First-principles data

## LaLuAl2O6 (space group R32, rhombohedral)
DFT-PBE results
unit cell dimension a: 5.351 Å
c lattice constant: 12.97 Å
theoretical density: 7.184 g/cm³
mean nearest-neighbour distance: 1.997 Å

## MgZnO2 (space group R-3m), -0.5% biaxial strain in the (0001) plane
DFT (LDA) results
unit cell dimension a: 2.959 Å
c lattice constant: 14.49 Å
theoretical density: 5.517 g/cm³
mean nearest-neighbour distance: 2.082 Å
minimum first-shell coordination distance d_min of Zn: 2.112 Å
first-shell Zn bond distance (max.): 2.112 Å

## ZnSnPAs (space group Pmm2, orthorhombic), [010] axis strained uniaxially by +0.5%
DFT-PBE results
unit cell dimension a: 4.123 Å
lattice parameter b: 4.152 Å
c lattice constant: 5.787 Å
theoretical density: 4.860 g/cm³
mean nearest-neighbour distance: 2.471 Å
minimum first-shell coordination distance d_min of As: 2.481 Å

## Cu2TlTe2 (space group I4/mmm), at 2 GPa
DFT-PBE results
unit cell dimension a: 3.960 Å
c lattice constant: 15.33 Å
theoretical density: 8.107 g/cm³
mean nearest-neighbour distance: 2.800 Å
minimum first-shell coordination distance d_min of Tl: 3.506 Å
first-shell Tl bond distance (max.): 4.314 Å
experiment: Cu2TlTe2 (I4/mmm) at ambient pressure: c = 15.21 Å (single crystal, single-crystal X-ray diffraction)

## SrNdNiO4 (space group Cmcm)
PBE+U results
unit cell dimension a: 5.399 Å
lattice parameter b: 12.42 Å
c lattice constant: 5.431 Å

## WSnO4 (space group Pnna, orthorhombic)
DFT-PBEsol results
unit cell dimension a: 5.579 Å
lattice parameter b: 11.74 Å
c lattice constant: 4.981 Å
theoretical density: 7.459 g/cm³
mean nearest-neighbour distance: 1.912 Å
experiment: a = 5.627, b = 11.649, c = 4.997 Å (diffraction, on the paper's own axes)

## Ti4AlGeC2 (space group P-6m2, hexagonal), (0001) biaxial strain, ε = +2.4%
DFT-PBE results
unit cell dimension a: 3.152 Å
c lattice constant: 13.21 Å
theoretical density: 4.604 g/cm³
mean nearest-neighbour distance: 2.314 Å
minimum first-shell coordination distance d_min of Ge: 2.774 Å
first-shell Ge bond distance (max.): 3.152 Å

## γ′-tetrairon mononitride, ferromagnetic configuration
DFT-PBE results
unit cell dimension a: 3.791 Å
theoretical density: 7.236 g/cm³
mean nearest-neighbour distance: 2.052 Å
experiment: Fe4N (E2_1 cubic, Pm-3m): density = 7212 kg/m³, or 7.212 g/cm³; Fe4N (γ' (cubic), Pm-3m): a = 3.797 Å

## zirconium(IV) silicate (ZrSiO4) (space group P-421m, tetragonal), at p = 2.5 GPa
DFT (r2SCAN) results
unit cell dimension a: 4.484 Å
c lattice constant: 6.018 Å
theoretical density: 5.031 g/cm³
mean nearest-neighbour distance: 1.828 Å
average Zr-site bond length (6 nearest neighbors): 2.077 Å
experiment: ZrSiO4 (phase not stated) at ambient pressure: density = 4.7 g/cm³

## Sn2S3Se (space group Imm2, orthorhombic)
DFT-PBEsol results
unit cell dimension a: 7.351 Å
lattice parameter b: 7.459 Å
c lattice constant: 10.45 Å
theoretical density: 4.784 g/cm³
mean nearest-neighbour distance: 2.592 Å

## lanthanum scandium oxide (LaScO3) (space group R-3c, rhombohedral), at p = 4 GPa
DFT (LDA) results
unit cell dimension a: 5.666 Å
c lattice constant: 13.45 Å
theoretical density: 6.179 g/cm³
mean nearest-neighbour distance: 2.102 Å
minimum first-shell coordination distance d_min of La: 2.323 Å
first-shell La bond distance (max.): 2.323 Å
experiment: LaScO3 (perovskite, Pnma) at ambient pressure: density = 5.786 g/cm³ (from unit-cell volume)

## ReSb4 (space group P-1), -0.5% biaxial strain in the (100) plane
DFT-PBEsol results
unit cell dimension a: 6.354 Å
lattice parameter b: 7.017 Å
c lattice constant: 7.064 Å
theoretical density: 8.647 g/cm³
mean nearest-neighbour distance: 2.644 Å
minimum first-shell coordination distance d_min of Re: 2.622 Å

## SrSnHf2O6 (space group P4/mmm, tetragonal), at p = 2 GPa
DFT-PBEsol results
unit cell dimension a: 4.098 Å
c lattice constant: 8.200 Å
theoretical density: 7.952 g/cm³
mean nearest-neighbour distance: 2.216 Å

## CoCuAl3 (space group P3m1, trigonal), (11-20) biaxial strain, ε = +2%
DFT-PBEsol results
unit cell dimension a: 4.089 Å
c lattice constant: 4.993 Å
theoretical density: 4.750 g/cm³
mean nearest-neighbour distance: 2.437 Å
minimum first-shell coordination distance d_min of Al: 2.373 Å
first-shell Al bond distance (max.): 3.148 Å

## Ba3SrNb2O9 (space group P-3m1, trigonal), [0001] axis strained uniaxially by +1%
DFT-PBEsol results
unit cell dimension a: 5.901 Å
c lattice constant: 7.736 Å
theoretical density: 5.903 g/cm³
mean nearest-neighbour distance: 2.162 Å
minimum first-shell coordination distance d_min of Sr: 2.394 Å
first-shell Sr bond distance (max.): 2.394 Å

## NbWO4 (space group Cmmm, orthorhombic)
DFT-PBEsol results
unit cell dimension a: 6.982 Å
lattice parameter b: 7.042 Å
c lattice constant: 2.765 Å
theoretical density: 8.323 g/cm³
mean nearest-neighbour distance: 1.992 Å
minimum first-shell coordination distance d_min of W: 1.957 Å

## Au2Bi2PNCl2 (space group R3m, rhombohedral), at p = 3 GPa
rVV10 results
unit cell dimension a: 3.917 Å
c lattice constant: 42.20 Å
theoretical density: 8.240 g/cm³
mean nearest-neighbour distance: 2.498 Å
minimum first-shell coordination distance d_min of Au: 2.264 Å
first-shell Au bond distance (max.): 2.452 Å

## KBa4Sb3O (space group I4/mcm, tetragonal), [001] axis strained uniaxially by -1%
DFT-PBE results
unit cell dimension a: 8.980 Å
c lattice constant: 16.67 Å
theoretical density: 4.792 g/cm³
mean nearest-neighbour distance: 2.894 Å
minimum first-shell coordination distance d_min of O: 2.567 Å
first-shell O bond distance (max.): 2.567 Å
experiment: unstrained KBa4Sb3O (I4/mcm): a = 8.824, c = 16.594 Å

## CuCdCrF6 (space group P-31c)
PBE+U results
unit cell dimension a: 5.445 Å
c lattice constant: 9.590 Å

## Ta2Nb4CN2 (space group C2), +0.5% uniaxial strain along [001]
DFT (r2SCAN) results
unit cell dimension a: 5.329 Å
lattice parameter b: 9.234 Å
c lattice constant: 4.972 Å
theoretical density: 10.50 g/cm³
mean nearest-neighbour distance: 2.166 Å
minimum first-shell coordination distance d_min of Nb: 2.170 Å

## CaLaNiO4 (space group Cmcm, orthorhombic)
PBE+U results
unit cell dimension a: 5.370 Å
lattice parameter b: 12.24 Å
c lattice constant: 5.397 Å

## dicobalt silicide (Co2Si) (space group Pnma, orthorhombic), ferromagnetic configuration
DFT-PBE results
unit cell dimension a: 4.879 Å
lattice parameter b: 3.712 Å
c lattice constant: 7.035 Å
theoretical density: 7.609 g/cm³
mean nearest-neighbour distance: 2.304 Å
experiment: Co2Si (Pnma): a = 4.906, b = 3.729, c = 7.09 Å (powder, Guinier X-ray diffraction, on the paper's own axes), density = 7.46 g/cm³ (X-ray)

## SnSiO4 (space group Cmmm, orthorhombic), [001] axis strained uniaxially by +1%
DFT-PBE results
unit cell dimension a: 6.300 Å
lattice parameter b: 6.494 Å
c lattice constant: 3.009 Å
theoretical density: 5.687 g/cm³
mean nearest-neighbour distance: 1.855 Å
minimum first-shell coordination distance d_min of O: 1.768 Å

## RuNiGe2 (space group P21/m, monoclinic), (001) biaxial strain, ε = -2.4%
DFT-PBEsol results
unit cell dimension a: 5.524 Å
lattice parameter b: 3.029 Å
c lattice constant: 6.487 Å
theoretical density: 9.335 g/cm³
mean nearest-neighbour distance: 2.380 Å
minimum first-shell coordination distance d_min of Ni: 2.359 Å

## Cs2NaAuCl6 (space group I4/mmm, tetragonal), at p = 1.5 GPa
DFT-PBE results
unit cell dimension a: 7.186 Å
c lattice constant: 11.46 Å
theoretical density: 3.921 g/cm³
mean nearest-neighbour distance: 2.651 Å
minimum first-shell coordination distance d_min of Cs: 3.604 Å
first-shell Cs bond distance (max.): 3.835 Å

## AuAg2In3 (space group Amm2, orthorhombic), [100] axis strained uniaxially by -2%
DFT (LDA) results
unit cell dimension a: 4.318 Å
lattice parameter b: 3.317 Å
c lattice constant: 16.24 Å
theoretical density: 10.81 g/cm³
mean nearest-neighbour distance: 2.833 Å
minimum first-shell coordination distance d_min of Au: 2.825 Å

## NbTi3C4 (space group Pmmm, orthorhombic)
DFT-PBEsol results
unit cell dimension a: 3.071 Å
lattice parameter b: 4.336 Å
c lattice constant: 6.132 Å
theoretical density: 5.786 g/cm³
mean nearest-neighbour distance: 2.157 Å
minimum first-shell coordination distance d_min of Ti: 2.152 Å

## CoNi2Si6 (space group Immm, orthorhombic)
DFT-PBEsol results
unit cell dimension a: 3.784 Å
lattice parameter b: 5.332 Å
c lattice constant: 11.35 Å
theoretical density: 5.001 g/cm³
mean nearest-neighbour distance: 2.303 Å

## ZrNbTa2Si4 (space group Pmmm, orthorhombic), at p = 6 GPa
DFT-PBEsol results
unit cell dimension a: 3.578 Å
lattice parameter b: 4.585 Å
c lattice constant: 7.503 Å
theoretical density: 8.883 g/cm³
mean nearest-neighbour distance: 2.581 Å
minimum first-shell coordination distance d_min of Si: 2.561 Å

## Pt2Si (space group I4/mmm)
DFT-PBE results
unit cell dimension a: 3.969 Å
c lattice constant: 6.019 Å
theoretical density: 14.65 g/cm³
mean nearest-neighbour distance: 2.491 Å
minimum first-shell coordination distance d_min of Si: 2.491 Å
first-shell Si bond distance (max.): 2.491 Å
experiment: a = 3.93, c = 5.91 Å (tetragonal), density = 16.268 g/cm³ (X-ray)

## TlPbClI2 (space group P4/mmm), at 4.5 GPa
DFT-PBEsol results
unit cell dimension a: 5.911 Å
c lattice constant: 5.217 Å
theoretical density: 6.385 g/cm³
mean nearest-neighbour distance: 3.014 Å
minimum first-shell coordination distance d_min of Pb: 2.608 Å
first-shell Pb bond distance (max.): 2.608 Å

## HgCd7S6Te2 (space group P3m1, trigonal), (0001) biaxial strain, ε = -1%
DFT-PBEsol results
unit cell dimension a: 4.196 Å
c lattice constant: 28.07 Å
theoretical density: 5.568 g/cm³
mean nearest-neighbour distance: 2.553 Å
minimum first-shell coordination distance d_min of Cd: 2.500 Å
first-shell Cd bond distance (max.): 2.815 Å